crystal  symmetry  case  functional  remark  result  experimental value
In3Al2P5  I-4m2, no. 119  +2% biaxial strain in the (001) plane, other dimensions held  r2SCAN+D4  -  harmonic average of the effective mass of holes over crystal directions 0.272 m_e  -
LiMnO2  P2/c, no. 13  at 6 GPa  PBE0  -  computed band gap 4.0 eV  -
CuInAl  Fmmm, no. 69  -  PET-MAD-S 1.6 (machine-learned potential)  -  mean atomic volume 17 A^3/atom  -
TiSiCSn  Pmm2, no. 25  -  DFT (PBE)  -  magnetic moment 0.3 μB/atom  -
PbZrO3  Amm2  at 3 GPa  DFT (PBEsol)  -  mean atomic volume 14 A^3/atom  PbZrO3 (Amm2) at ambient pressure: volume = 14.36 Å³/atom (diffraction)
PdPt2Ni2  Imm2, no. 44  -  PET-OMat-S (machine-learned potential)  without LO-TO splitting  maximum zone-center phonon frequency (no LO-TO splitting) 221 cm^-1  -
rhombohedral Sb  R-3m, no. 166  at 1.5 GPa  DFT (PBE)  without LO-TO splitting  maximum zone-center phonon frequency (no LO-TO splitting) 139 cm^-1  Sb (R-3m) at ambient pressure: highest zone-centre phonon = 150.8 cm⁻¹ (single crystal, 290 K, femtosecond pump-probe reflectivity)
BaSrTi2O6  P4/mmm, no. 123  +0.5% uniaxial strain along [001]  DFT (PBEsol)  -  strain energy 0.234 meV atom⁻¹; uniaxial stress σ (positive in tension) 1.372 GPa  -